C6H3Cl3O (P21/c): calculated and measured properties

### Volume
| source | value | notes |
|---|---|---|
| r2SCAN+rVV10 | 13.24 Å³/atom | calculated |
| expt. | 13.96 Å³/atom | 297 K, diffraction |
| expt. | 13.76 Å³/atom | 150 K, diffraction |